Formula, Symmetry, Case, Functional, Remark, Result, experimental value
tetragonal Ga5P3Sb2, I-4m2, -, r²SCAN, -, hole mass (harmonic mean over directions) 0.143 m_e; shear modulus (Hill average) 44.80 GPa; Young's modulus (Hill average) 110.8 GPa; elastic constant C11 139.4 GPa; elastic constant C12 21.91 GPa, -
chalcopyrite copper gallium diselenide, -, "(110) biaxial strain, ε = +0.75%", r²SCAN, without LO-TO splitting, highest zone-center phonon frequency 242 cm⁻¹, "unstrained CuGaSe2 (chalcopyrite, I-42d): highest zone-centre phonon = 273 cm⁻¹ (single crystal, E mode, Raman)"
orthorhombic Cs2InSb, Amm2, -, revTPSS, -, hole mass (harmonic mean over directions) 0.914 m_e, -
rhombohedral alumina (Al2O3), R3m, -, LDA, -, volume 8.8 Å³ per atom, Al2O3 (R-3c): volume = 8.50 Å³/atom (diffraction)